Crystal; Space group; System; Functional; Result; observed
trigonal ordered HfS1.8Se0.2; P3m1; -; MACE-MPA-0+D3(BJ) (machine-learned potential); "elastic constant C44 7.86 GPa; ν_VRH 0.257"; -
LiBiCl4; -; nanosheet, -1.5% biaxial strain in its plane; HSE06@PBE; EA 4.29 eV; -
orthorhombic PbSiGe2; Pmm2; +4.5% shear strain between [100] and [001]; r²SCAN; calculated bandgap 0.00 eV; -
hexagonal disodium peroxide; P-62m; -; MACE-MPA-0 (machine-learned potential); heat of formation -1.21 eV per atom; formation enthalpy = -510.9 kJ/mol for Na2O2, or -1.324 eV/atom (298 K)
fcc metallic rhodium; -; -; GGA-PBE; "elastic constant C44 187.5 GPa; ν_VRH 0.250; polycrystalline longitudinal sound velocity 6.197 km s⁻¹; S-wave velocity of the polycrystalline material 3.578 km s⁻¹; θD from the mean sound velocity 489.9 K"; C44 = 184.1 GPa (single crystal, 300 K), Poisson's ratio = 0.27, longitudinal speed of sound = 6190 m/s, or 6.19 km/s (fcc, 293 K), transverse speed of sound = 3470 m/s, or 3.47 km/s, Debye temperature = 500 K (calorimetric, low-temperature heat capacity)
cubic ordered Ba0.5Sr0.5TiO3; Fm-3m; +0.5% biaxial strain in the (001) plane; GLLB-SC; calculated bandgap 3.77 eV; Ba0.5Sr0.5TiO3 (alloy, Pm-3m): band gap = 3.46 eV (film, optical absorption edge)
Na3TaNb2O9; P-3m1; -; GGA-PBE; calculated bandgap 1.81 eV; -
trigonal PbSbAsO6; P312; +1% biaxial strain in the (0001) plane; GLLB-SC; calculated bandgap 3.15 eV; -
W2GeSiO8; Cmm2; -; PET-OMat-S (machine-learned potential); atomic volume 10.5 Å3/atom; -
monoclinic ordered Ga0.875Al0.125P0.375As0.625; Pm; +2% biaxial strain in the (001) plane, other dimensions held; GGA-PBEsol; "mean nearest-neighbour distance 2.418 Å; distance from aluminum to the closest atom in its first coordination shell 2.380 Å; first-shell Al bond distance (max.) 2.476 Å"; -
HfZrN2; P4/mmm; -3% biaxial strain in the (001) plane, other dimensions held; GGA-PBEsol; "mean nearest-neighbour distance 2.194 Å; distance from hafnium to the closest atom in its first coordination shell 2.194 Å; first-shell Hf bond distance (max.) 2.260 Å"; -
tetragonal MoZrN2; P4/mmm; -; AM05; "DOS within ~0.2 eV of EF 0.624 states/eV per atom; avg. Fermi velocity vF 5.323 10⁵ m/s"; -
orthorhombic RuRhPtNi; Pmmm; -; GGA-PBE; atomic volume 13.7 Å3/atom; -
cubic Ti3NiSi8; Pm-3m; -; LAK; DOS within ~0.4 eV of EF 0.574 states/eV per atom; -
orthorhombic TiSn3O8; Immm; -4.5% uniaxial strain along [100]; GGA-PBE; "first-shell Ti bond distance (max.) 2.049 Å; avg. transverse strain εT 1.628 %"; -
Al3BP4; R3m; on the lattice of Al3BAs4; DFT-LDA; calculated Eg^dir 0.890 eV; -